Computed values

[DFT (r2SCAN)] Sc10C4O7 in P-1: B0 = 157 GPa
[r2SCAN+rVV10] InAg3F6 in R3: B0 = 65 GPa
[r2SCAN+rVV10] GeMoO5 in P4/n: B0 = 54 GPa
[r2SCAN+rVV10] FeTaP in Pnma: B0 = 291 GPa
[DFT-PBEsol] potassium hexafluoroniobate(V) in Fm-3m: B0 = 15 GPa
[DFT (r2SCAN)] cadmium thioindate in Fd-3m: B0 = 73 GPa; vs expt.: bulk modulus 78 GPa (powder, high-pressure X-ray diffraction)
[DFT (r2SCAN)] pyrochlore-type tungstia: B0 = 137 GPa; vs expt.: WO3 (P21/c): bulk modulus 27 GPa
[DFT (r2SCAN)] CaBe2Ge2-type Co2ThP2: B0 = 181 GPa
[DFT (r2SCAN)] AlMgGdO4 in P21/c: B0 = 180 GPa
[DFT (r2SCAN)] Cs4Zn3F10 in Cmce: B0 = 39 GPa
[r2SCAN+rVV10] SnGe17As2 in R3m: B0 = 62 GPa
[r2SCAN+rVV10] ZnCdP4 in C2221: B0 = 71 GPa
[r2SCAN+rVV10] HfTl4Se4 in P-1: B0 = 25 GPa
[DFT (r2SCAN)] Li2NbF6 in P-31m: B0 = 64 GPa
[DFT (r2SCAN)] Fe7MoAs16 in P2/m: B0 = 115 GPa
[DFT (r2SCAN)] Ca2SrTe2I2 in R-3m: B0 = 14 GPa
[DFT (r2SCAN)] VRb2Se3 in C2/m: B0 = 17 GPa
[DFT (r2SCAN)] GaK3SiO5 in Pna21: B0 = 50 GPa
[DFT (r2SCAN)] Ba2Ti3TaAs4O2 in Pmma: B0 = 80 GPa
[DFT (r2SCAN)] Ti2ZrN3 in P-3m1: B0 = 278 GPa
[DFT (r2SCAN)] Ti19N20 in Pmmm: B0 = 279 GPa
[DFT (r2SCAN)] KVO3·H2O in P212121: B0 = 32 GPa
[DFT (r2SCAN)] RhZn2TlSe4 in R-3m: B0 = 64 GPa
[DFT (r2SCAN)] YSc2Cu6Al3 in C2/m: B0 = 112 GPa